Calculated properties

[PBE] Ta5As4 (I4/m): density = 11.85 g/cm³, mean distance to the nearest neighbour = 2.668 Å, lattice constant a = 9.901 Å, lattice constant c = 3.442 Å, mean distance from the Ta site to its first shell of neighbours = 2.778 Å [experiment: a = 9.797, c = 3.43 Å (diffraction)]
[PBEsol] K2PdPbO4 (I-4m2): density = 6.385 g/cm³, mean distance to the nearest neighbour = 2.173 Å, lattice constant a = 4.962 Å, lattice constant c = 9.629 Å, mean distance from the K site to its 4 nearest neighbours = 2.506 Å
[PBE] MgAgP (Pnma): density = 5.096 g/cm³, mean distance to the nearest neighbour = 2.575 Å, lattice constant a = 6.843 Å, lattice constant b = 3.990 Å, lattice constant c = 7.788 Å, mean distance from the Ag site to its 4 nearest neighbours = 2.654 Å
[r2SCAN] TiIrSi4 (Amm2): density = 7.023 g/cm³, mean distance to the nearest neighbour = 2.495 Å, lattice constant a = 3.696 Å, lattice constant b = 3.583 Å, lattice constant c = 12.58 Å, mean distance from the Ir site to its 10 nearest neighbours = 2.606 Å
[PBEsol] ordered Ga0.75Al0.25P (P3m1, trigonal): density = 3.703 g/cm³, mean distance to the nearest neighbour = 2.355 Å, lattice constant a = 3.839 Å, lattice constant c = 25.30 Å, mean distance from the P site to its 4 nearest neighbours = 2.358 Å
[r2SCAN] polydymite (trinickel tetrasulfide): density = 4.886 g/cm³, mean distance to the nearest neighbour = 2.197 Å, lattice constant a = 9.388 Å, mean distance from the Ni site to its first shell of neighbours = 2.246 Å [experiment: density = 4.7 g/cm³, a = 9.48 Å]
[PBE] ordered Mg0.5Zn0.5O (R-3m, rhombohedral), R-3m order with 38% unlike pairs: density = 5.107 g/cm³, mean distance to the nearest neighbour = 2.136 Å, lattice constant a = 3.040 Å, lattice constant c = 59.33 Å
[PBE] Ag1 B2 Ge2 Li1 (P-3m1, trigonal): density = 5.294 g/cm³, mean distance to the nearest neighbour = 2.315 Å, lattice constant a = 3.531 Å, lattice constant c = 8.182 Å, mean distance from the Ge site to its 3 nearest neighbours = 2.040 Å
[rev-vdW-DF2] B3 Ga1 N3 P1 (P-6m2, hexagonal): density = 2.668 g/cm³, mean distance to the nearest neighbour = 1.787 Å, lattice constant a = 3.096 Å, lattice constant c = 13.13 Å, mean distance from the Ga site to its 3 nearest neighbours = 1.787 Å
[rev-vdW-DF2] Ta1 Te4 W1 (P-6m2, hexagonal): density = 9.250 g/cm³, mean distance to the nearest neighbour = 2.770 Å, lattice constant a = 3.604 Å, lattice constant c = 13.96 Å, mean distance from the Te site to its 3 nearest neighbours = 2.770 Å
[PBEsol] TiBiSc2O6 (R3): density = 5.992 g/cm³, mean distance to the nearest neighbour = 2.039 Å, lattice constant a = 5.450 Å, mean distance from the Sc site to its 6 nearest neighbours = 2.128 Å
[PBEsol] Ga6 N5 P1 (P31m, trigonal): density = 5.711 g/cm³, mean distance to the nearest neighbour = 1.982 Å, lattice constant a = 5.701 Å, lattice constant c = 5.365 Å, mean distance from the Ga site to its first shell of neighbours = 1.987 Å